First-principles data

## O3SbTl (P213)
a learned potential, on a structure that the potential relaxed and DFT didn't results
mean atomic volume of the structure optimised with a machine-learned potential and not with DFT: 14.38 Å3/atom
MLFF formation energy E_form of the MLFF-optimised structure without DFT re-optimisation: -1.380 eV/atom
machine-learned force field energy above the hull of competing phases (MLFF-optimised geometry, not optimised by DFT): 45 meV per atom
experiment: O3SbTl (P6322): volume = 17.40 Å³/atom (diffraction)

## BHfPb (P-3m1)
revTPSS results
calculated E_gap: 0.00 eV

## Ba4KS4Si (Pban)
DFT-r2SCAN results
magnetization M: 0.00 μB/atom

## Co3BeGe2 (Amm2)
DFT-r2SCAN results
magnetization M: 0.00 μB/atom

## (170) As4Ba4O3Zn5 surface (C2221)
RPBE results
remark: relaxed again to a volume 8% larger than its try's
C adsorption energy (RPBE): 4.08 eV

## Ca2Ir3Ni3Sr (P2)
DFT-r2SCAN results
crystal density: 10.08 g cm⁻³
formation energy ΔEcp relative to the most competing phases: 24 meV per atom
cohesive energy Ec: 4.92 eV/atom
total DOS at the Fermi energy: 0.47 per eV per atom

## W3SbSe5 (Cm)
r2SCAN+rVV10 results
magnetization M: 0.00 μB/atom

## (10-11) BiGeO6Sb surface (P312)
DFT-r2SCAN results
surface energy γ: 0.94 J/m^2

## Cd2BeTe3 (Cmc21), carriers: holes
DFT-HSE06 results
hole mass mh along the lowest-mass direction with the HSE06 hybrid functional: 0.33 m_e
maximum effective mass of holes over all directions with the HSE06 hybrid functional: 0.96 m_e
assured hole density-of-states effective mass (HSE06): 0.44 m_e
Nv*K* for holes (HSE06): 0.9
assured hole Fermi surface complexity factor (HSE06): 0.9
smallest HSE06-calculated vertical energy distance from the hole band to the next band near the VB edge: 0.06 eV

## Mg4SSe3 (I-42m)
r2SCAN+rVV10 results
formation enthalpy: -1.49 eV/atom

## Al5CuGa4N32V8Zn14 (P1)
DFT-r2SCAN results
magnetization M: 0.00 μB/atom

## HgO4U (Cmmm)
DFT-r2SCAN results
calculated smallest valence-to-conduction band separation at the same k-point: 2.06 eV

## Ag3Au6Zn (P21/m)
DFT-r2SCAN results
volume per atom: 17.1 Å3/atom

## AsB6P5 (C222)
DFT-r2SCAN results
formation enthalpy: -0.41 eV/atom

## Fe3MoPt4 (P4/mmm)
DFT-r2SCAN results
maximum on-site magnetic moment: 3.26 μB
net magnetization: 0.85 T
modulus of the electron spin polarization P(EF): 30 %

## Co7Si4Ti4 (P-43m), double counting: fixed, kelvin: 600
r2SCAN+DMFT at 600 K with a fixed double counting results
share of the density of states projected onto magnetic ions at the poorer gap edge in dynamical mean-field theory (0 if there is no gap or a wide band sets it): 0.00 %

## Sr2Ca3Si2N6 (C2/m), (11-1) surface
DFT-r2SCAN results
VBM depth below vacuum: 2.34 eV

## S3SbSc (R-3)
r2SCAN+rVV10 results
volume per atom: 23.3 Å3/atom

## rubidium trimolybdate (Pnma)
r2SCAN+U+rVV10 results
bulk modulus B0: 35 GPa

## (10-1) Hf8N12ScTi surface (P2/m)
DFT-r2SCAN results
surface energy γ: 1.78 J/m^2

## (213) CuRhSb2Zn2 surface (I-42d)
r2SCAN+rVV10 results
surface energy γ: 1.16 J/m^2

## magnesium selenide (I4/m)
r2SCAN+rVV10 results
modulus of rigidity (G): 40 GPa
Young modulus: 99 GPa

## B4Pb3Sc2Zr (P-6m2)
DFT-r2SCAN results
formation enthalpy: -0.60 eV/atom

## La2NaS10Ta3Zr2 (Cm)
DFT-r2SCAN results
magnetization M: 0.00 μB/atom